Computed values

crystal, space group, case, method, remark, result, experiment
CaSnSb2O8, C2/m, -, SevenNet-l3i5+D3(BJ) (machine-learned potential), -, atomic volume 12.7 Å³/atom, -
Ti2Nb2Ge3, R-3m, -, PBEsol, -, average DOS within approximately ±0.2 eV of the Fermi level 0.435 states/eV per atom, -
Ti8C2N3, C2/m, at 12 GPa, PBEsol, -, atomic volume 11.0 Å³/atom, -
C20H17N3O3, P1, -, DD-RSH-CAM, -, calculated band gap 5.83 eV, -
La2Pt8P, Amm2, +1.6% uniaxial strain along [100], PET-OMAD-S (machine-learned potential), -, strain energy per atom 2.459 meV/atom; longitudinal stress in uniaxial tension (+) or compression (−) 2.733 GPa, -
rhombohedral Cu2S3 (copper sulfide), R-3m, -, HSEsol, -, average DOS within approximately ±0.2 eV of the Fermi level 0.465 states/eV per atom, -
orthorhombic Ca2Nb2SnGe (calcium niobium tin germanide), Cmcm, -, LDA, -, average DOS within approximately ±0.4 eV of the Fermi level 0.658 states/eV per atom, -
trigonal RbCoF3 (rubidium cobalt fluoride), P-3m1, -, PBE+U, -, heat of formation -2.65 eV/atom, -
trigonal W3S2Se2Te2, P3m1, -, GW (G₀W₀@HSE06), "doubtful: the step to a band edge, which was taken from another method's bands, may not hold here", calculated minimum direct band gap 2.133 eV, -
Ga7AlTeSe7, P3m1, at 1 GPa, HSE06+D3, -, volume change -4.094 %, -
orthorhombic MgTeMoO6, P2_12_12, -, r²SCAN+rVV10, -, atomic volume 12.9 Å³/atom, "volume 13.12 Å³/atom (296 K, diffraction)"
rhombohedral GeSi8C, R3m, -, PET-OMAD-S (machine-learned potential), -, heat of formation 0.18 eV/atom, -
rhombohedral Sc4HgAs4Se, R3m, -, SCAN, doubtful, conduction-band effective mass 0.33 m_0, -
orthorhombic PbMgSe2 (lead magnesium selenide), Pmmn, -, rev-vdW-DF2, -, conduction-band effective mass 0.29 m_0, -
monoclinic Al2Ga3P4Sb, Cm, -, PET-OMat-S (machine-learned potential), -, atomic volume 22.4 Å³/atom, -
tetragonal intermetallic NiHg8, I4/mmm, on the lattice of NiAu8, SG4, -, calculated band gap 0.00 eV, -
tetragonal LaPtGaN (lanthanum platinum gallium nitride), P4/nmm, +2.4% uniaxial strain along [100], r²SCAN, -, average DOS within approximately ±0.2 eV of the Fermi level 0.314 states/eV per atom; strain energy per atom 2.883 meV/atom; longitudinal stress in uniaxial tension (+) or compression (−) 2.291 GPa, -
tetragonal AlAgGeSe4, I-4, -, LDA, -, heat of formation -0.42 eV/atom, -
rhombohedral AlIn4P4As, R3m, "+2% biaxial strain in the (11-20) plane, other dimensions held", r²SCAN, -, directionally averaged hole effective mass (harmonic mean) 0.178 m_0; strain energy per atom 10.03 meV/atom; average in-plane stress (tensile positive) 3.084 GPa, -
SnHgS2, P3m1, -, PBEsol, without LO-TO splitting, highest phonon wavenumber at q = 0 (without LO–TO splitting) 343 cm⁻¹, -
trigonal intermetallic Fe3Ni2, P-3m1, -, EAM (force field), -, atomic volume 13.4 Å³/atom, -
C3H6N2S, P21/c, at 2 GPa, r²SCAN+D3(BJ), -, lowest zone-center optical phonon frequency (negative if imaginary) 14.63 cm⁻¹, -
alpha-quartz silica, -, +1.2% shear strain between [11-20] and [0001], HSE06+BSE, -, binding energy of the lowest zero-momentum exciton 1.236 eV; reflectance at 589 nm 5.257 %; real refractive index (589 nm) 1.595, "unstrained SiO2 (quartz, P3121): refractive index 1.55 (average index); unstrained SiO2 (α-quartz, P3121): exciton binding energy 0.6 eV (single crystal, approximate, absorption edge minus first exciton peak)"
trigonal Sr2YFe3O9 (strontium yttrium iron oxide), P-3m1, -, PBEsol, -, atomic volume 10.7 Å³/atom, -
trigonal intermetallic CoNi2, P-3m1, -, PBEsol+SOC, -, average DOS within approximately ±0.2 eV of the Fermi level 1.191 states/eV per atom; maximum local spin moment 1.664 μ_B; highest atom-resolved orbital moment mL in absolute value 0.071 μ_B, -
tetragonal HfZr3O8 (hafnium zirconium oxide), I-42m, +1.5% biaxial strain in the (100) plane, r²SCAN, -, length of lattice vector c 10.58 Å; mass per unit volume 6.990 g/cc; mean distance to the closest neighbouring atom 2.062 Å; shortest O nearest-neighbour distance 2.045 Å; maximum first-shell O–neighbour separation r_max 2.088 Å; out-of-plane strain normal to (100) -0.622 %, -
cubic intermetallic MoIrCu4, F-43m, -, rSCAN, doubtful: it includes the strain energy of another functional's geometry, heat of formation 0.12 eV/atom, -
Fe2CoPt2Ni3, Pmmm, -2.25% uniaxial strain along [100], PBEsol, -, atomic volume 11.9 Å³/atom, -
Zr4TiMg5, P4/mmm, -1% biaxial strain in the (001) plane, PBEsol, -, average DOS within approximately ±0.2 eV of the Fermi level 0.682 states/eV per atom; strain energy per atom 0.347 meV/atom; average in-plane stress (tensile positive) -0.295 GPa, -
NiAs-type MgTe, P63/mmc, "+4.5% biaxial strain in the (0001) plane, other dimensions held", LDA (VWN), -, conduction-band effective mass 0.27 m_0, -
trigonal intermetallic Pt2Ni3Pb4, P3m1, -, r²SCAN+rVV10, -, average DOS within approximately ±0.2 eV of the Fermi level 0.486 states/eV per atom, -
monoclinic Cd3PCl3, Pm, -, r²SCAN+D4, -, atomic volume 28.4 Å³/atom, Cd3PCl3 (P-3m1): volume 25.71 Å³/atom (diffraction)